First-principles data

Re5Nb (Cmmm, No. 65) | r²SCAN (remark: doubtful: it includes the strain energy of another functional's geometry) | formation energy: 0.10 eV/atom
GaCu2Ag3Fe2 (Pmmm, No. 47) | PET-OMat-S (machine-learned potential) | bulk modulus: 107 GPa
alpha-BiB3O6 (C2, No. 5), +2.25% (100) biaxial strain, out-of-plane dimension fixed | PET-MAD-S 1.6 (machine-learned potential) (remark: doubtful: it relaxed to a cell whose proportions differ from the given one's by over 8%) | energy relative to the unstrained cell: 4.616 meV/atom | mean in-plane stress, positive in tension: 2.790 GPa
Ti8C5 (R-3m, No. 166), +1.5% isotropic strain within the (0001) plane | PBEsol | volume: 12.3 Å³/atom
Ta3Si (P42/n), +0.8% uniaxial strain along [001] | r²SCAN | lattice constant a: 10.15 Å | lattice constant c: 5.233 Å | density: 14.08 g/cm³ | mean distance to the nearest neighbour: 2.577 Å | shortest distance from Ta to its first shell of neighbours: 2.569 Å | longest distance from Ta to its first shell of neighbours: 3.235 Å [measured: unstrained Ta3Si (PTi3 type, P42/n): density = 14.11 g/cm³; unstrained Ta3Si (Ti3P type, P42/n): a = 10.19, c = 5.17 Å]
ordered Mg0.5Zn0.5O (P4mm, No. 99), +1.5% strain applied along the [001] axis | PBEsol (remark: without LO-TO splitting) | highest zone-center phonon: 593 cm-1
Ti2LaNaO6 (P4/mmm, No. 123) | SevenNet-0 (machine-learned potential) | volume: 12.0 Å³/atom
CuI (P3m1, No. 156) | r²SCAN+D3(BJ) | volume: 26.1 Å³/atom [measured: CuI (F-43m): volume = 27.74 Å³/atom (diffraction)]
Nb3AsP2 (C2, No. 5) | PET-OMAD-S (machine-learned potential) | formation energy: -0.98 eV/atom
MgCdTe2 (I-42d) | HSE06@PBE | theoretical smallest direct gap: 2.336 eV
Ti2ZrHfGe2Si6 (C2, No. 5) | SCAN | density of states within about 0.4 eV of the Fermi level: 0.339 states/eV per atom
InSbSe2Te, 2D sheet | PBEsol | electron effective mass: 0.25 m_e